[TM] CrFeIr2 (Pmmm) (remark: doubtful: it relaxed to a cell whose proportions differ from the given one's by over 8%): cell volume per atom = 12.8 Å³ per atom
[PET-OMAD-S (machine-learned potential)] NaHSe (P2₁/m, no. 11): cell volume per atom = 18.7 Å³ per atom
[BEEF-vdW] Ti₃Nb₃Ge₄ (Amm2, no. 38), -2% isotropic strain within the (001) plane: cell volume per atom = 16.1 Å³ per atom
[r²SCAN] Sn4SiCGe4 (P1), at 2 GPa: cell volume per atom = 23.3 Å³ per atom
[r²SCAN] Sc₃Ni (Cmcm, no. 63): cell volume per atom = 20.8 Å³ per atom
[r²SCAN] NaCd₂InS₄ (Pmm2, no. 25): cell volume per atom = 26.2 Å³ per atom
[vdW-DF-C09] RbTaCl₆ (C2/m, no. 12): cell volume per atom = 27.3 Å³ per atom
[r²SCAN+rVV10] C₆Al₂Cl₁₀N₂S₄ (P1̄, no. 2), at p = 3 GPa: cell volume per atom = 18.7 Å³ per atom [expt.: C6Al2Cl10N2S4 (P-1) at ambient pressure: volume 22.63 Å³/atom (293 K, diffraction)]
[MACE-MPA-0 (machine-learned potential)] Mn₄Fe₈NiPd (C2, no. 5): cell volume per atom = 11.8 Å³ per atom
[GGA-PBEsol] Bi₃NbO₇ (C222₁, no. 20), +0.8% isotropic strain within the (010) plane: cell volume per atom = 14.8 Å³ per atom
[PET-OMat-S (machine-learned potential)] Sc₄NiPt₃Cu₄Sn₄ (P4̄3m, no. 215): cell volume per atom = 16.9 Å³ per atom
[MACE-MPA-0 (machine-learned potential)] Hf4CN2 (P1), P1 order with 25% unlike pairs: cell volume per atom = 13.6 Å³ per atom